Calculated properties

compound  space group  functional  calculated VBM–CBM gap [eV]  measured
BaZrS3  I4/mcm  r2SCAN  1.36  BaZrS3 (distorted perovskite, Pnma): band gap = 1.81 eV (ceramic, 300 K, photoluminescence)